DFT (r2SCAN) run on Al2InGa2As5 (space group Cm), biaxial ε∥ = +2.4%, (010) plane finished: atomic volume = 24.7 Å^3/atom
DFT-LDA run on TaMoN (space group P4/nmm) finished: DOS within ~0.2 eV of EF = 0.248 states/eV per atom
hybrid DFT (HSE06) run on AlScZr2 (space group Pmm2) (remark: doubtful: it includes the strain energy of another functional's geometry) finished: E_f = -0.17 eV per atom
r2SCAN+D3(BJ)-ATM run on SrTaF7 (space group P21/m) finished: ε(0) = 8.1
PET-OMat-S (machine-learned potential) run on alpha-Bi2O3, P = 5 GPa finished: atomic volume = 15.9 Å^3/atom; vs experimental value: Bi2O3 (P21/c) at ambient pressure: volume 16.47 Å³/atom (diffraction)
PBEsol+DMFT run on KMnO2 (space group P2/c) finished: theoretical bandgap energy = 2.20 eV
DFT (r2SCAN) run on Mn3ReGa4Si4 (space group I4mm) finished: highest zone-center phonon frequency of the computed cell = 463.2 cm^-1, enthalpy of mixing ΔH_mix from the P4/nmm end members ReGaSi and MnGaSi = 19.63 meV per atom
DFT (PBEsol) run on InCdF3 (space group Pm-3m) finished: mh* (harmonic average over directions) = 1.894 mₑ, Voigt–Reuss–Hill shear modulus = 18.38 GPa, E_VRH = 50.61 GPa, C11 = 121.9 GPa, C12 = 41.68 GPa
hybrid DFT (HSE06) run on TaNb2Os3Rh6 (space group C2/m) finished: theoretical bandgap energy = 0.00 eV
MS1 run on VMo2AlN4 (space group P3m1) (remark: doubtful: it includes the strain energy of another functional's geometry) finished: E_f = -0.60 eV per atom
DFT (r2SCAN) run on InAl3P4 (space group P-4m2), P = 0.5 GPa finished: lowest q = 0 optical phonon frequency ν_opt (minus sign if imaginary) = 81.31 cm^-1, direction-averaged lattice contribution to the thermal conductivity at 300 K = 35.75 W/(m·K), κ_lat ⊥ c at 300 K = 43.24 W/(m·K), c-axis κ_lat at 300 K = 20.76 W/(m·K), orientation-averaged phonon thermal conductivity at 300 K for isotopically pure material = 35.81 W/(m·K)
DFT (PBEsol) run on orthorhombic WP finished: EPC constant λ = 0.431, mean free path of electrons at 300 K = 4.919 nm; vs experimental value: electron–phonon coupling constant 0.453 (single crystal, by McMillan's formula, McMillan formula)